formula	symmetry	case	experimental value	method	result
Be₂AlPN₄	No. 7	-	-	r²SCAN+rVV10	net moment 0.0 μB/atom
AuRuF₇	No. 14	-	-	r²SCAN+rVV10	largest atomic moment 1.50 μB; magnetisation 0.00 T; lead of parallel spins over the best other order -22 meV per magnetic atom
wurtzite CdTe	No. 186	-	CdTe (F-43m): formation enthalpy -24.3 kcal/mol (298 K)	r2SCAN	energy of formation -0.6 eV/atom
SrPd3Si5	R3m	-	-	r2SCAN	energy of formation -0.5 eV/atom
CdCoCr₄S₈	No. 216	-	-	r2SCAN	density 4.10 g/cm³; cohesive energy 4.06 eV/atom
Ni2Al2O5	Pmma	-	-	r²SCAN+U	energy of formation -2.4 eV/atom
CrSbSe₃	No. 62	-	saturation moment per atom 0.6 μB (polycrystal, saturation magnetisation by VSM at 1.8 K)	r²SCAN+rVV10	net moment 0.6 μB/atom
(10-10)-oriented S surface	No. 148	-	-	r²SCAN+D4	surface energy 0.1 J/m2
Ag₃RuCl₆	No. 176	-	-	r²SCAN+rVV10	density 4.98 g/cm³; energy above competing phases 17 meV/atom; cohesive energy 3.12 eV/atom
CsK₄GeO₃(NH)(NH₂)	No. 1	gap: HSE06, wavelength: 589, thickness: 500	-	r²SCAN with independent particles and HSE06's gap	spread of the onset of absorption between polarisations 0.93 eV; absorption coefficient at 589 nm 0.00 per μm; limiting solar efficiency of a film 500 nm thick 0.0 %; electronic permittivity by independent particles 2.85; Abbe number 33.0
SrMn₂Co₂Ge₃	No. 99	-	-	r2SCAN	volume 17 Å³/atom
Ru₂OBr₂Cl₄	No. 12	-	-	HSE06	theoretical least direct gap 1.18 eV